According to PBEsol, ordered Sr₅Mg₀.₅Cd₀.₅ (I4/mmm) has a density of states within about 0.4 eV of the Fermi level of 1.232 states/eV per atom, a shear modulus (Hill average) of 8.38 GPa, a Young's modulus (Hill average) of 21.13 GPa, an elastic constant C11 of 24.63 GPa, an elastic constant C12 of 8.54 GPa and an elastic constant C13 of 12.17 GPa.
According to SevenNet-l3i5 (machine-learned potential), Lu₂OSeF₂ (R3̄m) (-1% biaxial strain in the (11-20) plane) has an energy relative to the unstrained cell of 1.596 meV/atom and a mean in-plane stress, positive in tension of -1.747 GPa.
According to r2SCANh, ordered In₀.₅Ga₀.₅P₀.₅As₀.₅ (P3m1) (+1.6% biaxial strain in the (10-10) plane) has a computed smallest direct gap of 0.726 eV.
According to r2SCAN, Ag2MnPbS4 (I-42m) has a density of 5.218 g/cm³, a mean distance to the nearest neighbour of 2.396 Å, a lattice constant a of 5.907 Å, a lattice constant c of 11.05 Å and a mean distance from the S site to its 4 nearest neighbours of 2.515 Å.
According to r2SCANh, NbRuBi (F4̄3m) has a volume of 20.4 Å³/atom.
According to SevenNet-0 (machine-learned potential), 6H-SiC (P6₃mc) (+1% biaxial strain in the (11-20) plane) has a volume of 10.6 Å³/atom. In experiments on unstrained SiC (6-layer polytype, P63mc), the volume is 10.36 Å³/atom (diffraction).
According to r2SCAN, AlSe (Pnnm) has a density of 3.298 g/cm³, a mean distance to the nearest neighbour of 2.432 Å, a lattice constant a of 5.907 Å, a lattice constant b of 9.450 Å, a lattice constant c of 3.823 Å and a mean distance from the Al site to its 4 nearest neighbours of 2.475 Å.
At the optB88-vdW level, GeSbTe3 (R3m) (-1.6% uniaxial strain along [1-100]) shows a volume of 31.0 Å³/atom.
At the HSE06 level, Mg₆LaSc (P4/mmm) (remark: doubtful: it includes the strain energy of another functional's geometry) shows a formation energy of -0.09 eV/atom.
At the r2SCAN level, Cd₂HgZn₃Te₆ (P3m1) shows a formation energy of -0.48 eV/atom.
At the PBEsol level, half-Heusler HfPtGe (F4̄3m) shows a bulk modulus of 164 GPa.
At the PBEsol level, V3MoSi2 (Cmmm) (on the lattice of Ti3MoSi2) (remark: without LO-TO splitting) shows a highest zone-center phonon of 319 cm-1.